Computed values

rhombohedral ScYAl₂N₄ (space group R3m) | DFT (PBEsol) (remark: without LO-TO splitting) | highest phonon wavenumber at q = 0 (without LO–TO splitting): 703 cm⁻¹
trigonal SrGaSnH (space group P3m1), uniaxial strain ε = +4.5% along [0001] | DFT (PBEsol) | arithmetic mean of the Voigt and Reuss shear moduli: 30.09 GPa | polycrystalline Young's modulus (Hill): 72.04 GPa | elastic constant C11: 110.7 GPa | elastic constant C12: 30.02 GPa | elastic constant C13: 15.36 GPa
B3 AlP, uniaxial strain ε = +1.6% along [001] | GW (G0W0@PBE) | computed electronic band gap: 2.29 eV [observed: unstrained AlP (F-43m): band gap = 2.5 eV (300 K)]
cubic ordered K₀.₂₅Na₀.₇₅H (space group Pm-3m) | DFT (PBEsol) | bulk modulus B: 21 GPa
Cd3HgTe4 (space group P-43m) | r²SCANh (remark: doubtful: it includes the strain energy of another functional's geometry) | ΔE_mix vs. F-43m CdTe and F-43m HgTe: 4.000 meV per atom
FeSi-type RuSi (space group P2₁3) | DFT-LDA | computed Eg^dir: 0.314 eV [observed: band gap = 0.31 eV (activated resistivity)]
rhombohedral ordered Mg₀.₅Zn₀.₅O (space group R3m), +1.5% biaxial strain parallel to (0001), zero out-of-plane strain | DFT (PBEsol) (remark: without LO-TO splitting) | highest phonon wavenumber at q = 0 (without LO–TO splitting): 523 cm⁻¹
rock-salt PbSe (space group Fm-3m) | GW (G0W0@LDA) | computed Eg^dir: 0.392 eV [observed: smallest direct gap = 0.29 eV (rocksalt, 300 K, direct)]
tetragonal LaRhSi₃ (space group I4mm) | DFT (PBEsol) | resistivity ρ at 300 K: 27.8 μΩ·cm
hcp Cd, at 3 GPa | PBE+D4 | volume per atom: 20.3 A^3/atom [observed: Cd (P63/mmc) at ambient pressure: volume = 21.59 Å³/atom (diffraction)]
B1 ZrC, +1.5% (001) biaxial strain | rev-vdW-DF2 | electronic DOS in a window of about ±0.2 eV centered on the Fermi energy: 0.153 states/eV per atom | mean Fermi speed: 5.521 10⁵ m/s | elastic strain energy: 9.370 meV per atom | average in-plane stress (σxx + σyy)/2 (tensile > 0): 7.527 GPa
CoAl3 (space group P4/mmm) | PET-OMat-S (machine-learned potential) | volume per atom: 14.2 A^3/atom
lonsdaleite-type Sn | DFT (PBEsol) | bulk modulus B: 43 GPa [observed: Sn (tetragonal, I41/amd): bulk modulus = 55.4 GPa (298 K)]
D022 TiAl3 (space group I4/mmm), +1% uniaxial strain along [110] | DFT (PBEsol) | resistivity ρ at 300 K: 10.5 μΩ·cm [observed: TiAl3 (I4/mmm): resistivity = 20 μΩ cm (film, approximate value)]
hexagonal Na (space group P6₃/mmc) | DFT (PBEsol) (remark: doubtful) | volume per atom: 35.5 A^3/atom [observed: volume = 37.81 Å³/atom (5 K, diffraction)]
L12 TiPd₃, uniaxial strain ε = +1.6% along [001] | r2SCAN meta-GGA | mean Fermi speed: 2.680 10⁵ m/s | direction-averaged ωp: 2.668 eV | unscreened plasma energy in the basal plane: 2.637 eV | Drude ħω_p (c-axis component): 2.728 eV | (ρλ)_avg over directions: 31.36 10⁻¹⁶ Ω m² | ρλ figure of merit for basal-plane transport: 31.39 10⁻¹⁶ Ω m²
AuCu3-type LaSn₃ | r2SCAN meta-GGA | heat of formation: -0.56 eV per atom [observed: formation enthalpy = -60.25 kcal/mol (AuCu3 type, 298 K, DTA)]
hcp Ti, at 6 GPa | r2SCAN meta-GGA | ρλ figure of merit for basal-plane transport: 12.69 10⁻¹⁶ Ω m² | ρλ along the c-axis: 10.03 10⁻¹⁶ Ω m²
hexagonal TaSiC₂ (space group P-6m2) | PET-OMat-S (machine-learned potential) | volume per atom: 12.0 A^3/atom
WC-type TaN, uniaxial [0001] strain of +4.5%, laterally clamped | r2SCAN meta-GGA | electronic DOS in a window of about ±0.2 eV centered on the Fermi energy: 0.028 states/eV per atom | elastic strain energy: 53.78 meV per atom | σ (uniaxial, tension positive): 34.05 GPa
trigonal TaNbMo (space group P3m1) | PET-OMat-S (machine-learned potential) | bulk modulus B: 202 GPa [observed: TaNbMo (bcc, Im-3m): bulk modulus = 174 GPa (polycrystal, as laser-clad deposit, some gas porosity)]
hexagonal W₂TaC₃ (space group P-6m2) | SevenNet-0 (machine-learned potential) | arithmetic mean of the Voigt and Reuss shear moduli: 121.0 GPa | polycrystalline Young's modulus (Hill): 323.8 GPa | elastic constant C11: 462.2 GPa | elastic constant C12: 252.9 GPa | elastic constant C13: 234.0 GPa | elastic constant C33: 667.7 GPa
tetragonal TiWC (space group I-4m2) | PET-OMAD-S (machine-learned potential) | lowest zone-center optical phonon frequency (negative if imaginary): 114.5 cm⁻¹
rhombohedral BAlN₂ (space group R-3m) | DFT (PBE) | volume per atom: 7.0 A^3/atom